Calculated properties

At the PET-MAD-S 1.6 (machine-learned potential) level, Ca<sub>2</sub>N<sub>2</sub>Br (space group C2/c, no. 15) shows an average volume per atom of 18.2 A^3/atom.
At the PET-OMAD-S (machine-learned potential) level, W<sub>3</sub>Ti<sub>2</sub>Si<sub>2</sub>C<sub>7</sub> (space group R3m, no. 160) shows an average volume per atom of 12.1 A^3/atom.
According to r²SCAN, TiW<sub>2</sub>Al<sub>5</sub> (space group P4/mmm, no. 123) has an average volume per atom of 15.1 A^3/atom.
At the rVV10 level, C<sub>6</sub>H<sub>4</sub>ClNO<sub>2</sub> (space group P1, no. 1) shows an average volume per atom of 10.9 A^3/atom. Experimentally, C6H4ClNO2 (P1) has a volume of 11.08 Å³/atom (90 K, diffraction).
According to GGA-PBEsol, Ba2NiOsO6 (space group Fm-3m) has an average volume per atom of 12.7 A^3/atom. Experiment gives Ba2NiOsO6 (P-3m1) a volume of 13.36 Å³/atom (diffraction).
At the EAM (force field) level, Pd<sub>8</sub>Al (space group I4/mmm, no. 139) shows an average volume per atom of 14.9 A^3/atom.
According to r²SCAN, C14 Laves phase TiCr<sub>2</sub> has an average volume per atom of 13.2 A^3/atom. As measured, it has a volume of 14.05 Å³/atom (diffraction).
According to r²SCAN, ZrSnPtTe<sub>6</sub> (space group Cm, no. 8) has an average volume per atom of 31.7 A^3/atom.
According to r²SCAN, Ta<sub>2</sub>V<sub>3</sub>W (space group R-3m, no. 166) (+2% biaxial strain in the (11-20) plane) has an average volume per atom of 15.8 A^3/atom.
According to PET-OMat-S (machine-learned potential), Sr<sub>2</sub>MnO<sub>3</sub> (space group C2/c, no. 15) (-2% biaxial strain in the (001) plane) (remark: not the ground state) has an average volume per atom of 16.1 A^3/atom.
At the vdW-DF2 level, antifluorite Mg2Ge (space group Fm-3m) (+2% biaxial strain in the (111) plane) shows an average volume per atom of 23.5 A^3/atom.
According to GGA-PBEsol, VMo<sub>5</sub>ZrN<sub>7</sub> (space group R3m, no. 160) has an average volume per atom of 10.1 A^3/atom.
According to LDA, C<sub>8</sub>H<sub>10</sub>N<sub>2</sub>O<sub>3</sub> (space group Cc, no. 9) (at 2 GPa) (remark: doubtful: the cell isn't fully relaxed) has an average volume per atom of 7.7 A^3/atom. In experiments on C8H10N2O3 (Cc) at ambient pressure, the volume is 10.17 Å³/atom (223 K, diffraction).
According to PET-MAD-S 1.6 (machine-learned potential), Pt<sub>4</sub>Cu<sub>2</sub>InGa (space group P4/mmm, no. 123) has an average volume per atom of 14.7 A^3/atom.
According to r²SCAN, copper indium ditelluride (space group R3m, no. 160) has an average volume per atom of 30.3 A^3/atom. In experiments on CuInTe2 (I-42d), the volume is 29.33 Å³/atom (diffraction).
According to r²SCAN, Cr3Se4 (space group R-3) has an average volume per atom of 19.0 A^3/atom.
At the MACE-MPA-0 (machine-learned potential) level, CuGaOSe (space group P3m1, no. 156) (at 10 GPa) shows an average volume per atom of 15.3 A^3/atom.
At the r2SCAN+rVV10 level, W<sub>5</sub>CoRu<sub>5</sub>Pt (space group Imm2, no. 44) shows an average volume per atom of 14.2 A^3/atom.
At the r²SCAN level, TiTa<sub>2</sub>NiSi<sub>4</sub> (space group Pmm2, no. 25) (remark: doubtful: it relaxed to a cell whose proportions differ from the given one's by over 8%) shows an average volume per atom of 14.4 A^3/atom.
At the HSE06 level, trüstedtite (trinickel tetraselenide) (+0.5% biaxial strain in the (001) plane) shows an average volume per atom of 17.3 A^3/atom. As measured, unstrained Ni3Se4 (C2/m) has a volume of 16.79 Å³/atom (diffraction).
According to optPBE-vdW, Ba<sub>2</sub>WInO<sub>6</sub> (space group Fm-3m, no. 225) has an average volume per atom of 14.6 A^3/atom.
According to r2SCAN+rVV10, FeGe6Se3Te4 (space group R3m) has an average volume per atom of 23.9 A^3/atom.
According to r²SCAN, ZrTa<sub>2</sub>W<sub>8</sub> (space group C2/m, no. 12) has an average volume per atom of 16.6 A^3/atom.
According to GGA-PBEsol, MgHgSn<sub>2</sub>As<sub>4</sub> (space group I-4, no. 82) has an average volume per atom of 27.9 A^3/atom.
According to GGA-PBEsol, Hf<sub>8</sub>V (space group I4/mmm, no. 139) has an average volume per atom of 20.4 A^3/atom.
At the PET-MAD-S 1.6 (machine-learned potential) level, Na2ZnBr2I2 (space group P1) (remark: doubtful: it relaxed to a cell whose proportions differ from the given one's by over 8%) shows an average volume per atom of 36.6 A^3/atom.
According to r²SCAN, Ni<sub>3</sub>Cu<sub>2</sub>Zn<sub>3</sub> (space group Immm, no. 71) (-1.5% biaxial strain in the (001) plane) has an average volume per atom of 11.4 A^3/atom.
According to CHGNet 0.3.0+D3(BJ) (machine-learned potential), C<sub>7</sub>H<sub>7</sub>Cl<sub>2</sub>CuN<sub>7</sub> (space group P-1, no. 2) (at 3 GPa) has an average volume per atom of 9.2 A^3/atom. Experiment gives C7H7Cl2CuN7 (P-1) at ambient pressure a volume of 12.40 Å³/atom (173 K, diffraction).
According to PET-OMat-S+D3(BJ) (machine-learned potential), C<sub>6</sub>H<sub>16</sub>CoN<sub>10</sub>O<sub>8</sub> (space group P-1, no. 2) (+1.2% biaxial strain in the (001) plane) has an average volume per atom of 8.8 A^3/atom. When unstrained C6H16CoN10O8 (P-1) is measured, the volume is 8.76 Å³/atom (193 K, diffraction).
According to TM, AgYPo2 (space group R-3m) has an average volume per atom of 30.3 A^3/atom.
At the r2SCAN+D3(BJ) level, C<sub>12</sub>H<sub>12</sub>N<sub>2</sub>Te<sub>2</sub> (space group P-1, no. 2) (at 2 GPa) (remark: doubtful: the cell isn't fully relaxed) shows an average volume per atom of 10.0 A^3/atom. When C12H12N2Te2 (P-1) at ambient pressure is measured, the volume is 11.63 Å³/atom (93 K, diffraction).
According to MACE-MPA-0 (machine-learned potential), Y<sub>6</sub>HgIn<sub>5</sub> (space group Cmmm, no. 65) has an average volume per atom of 26.8 A^3/atom.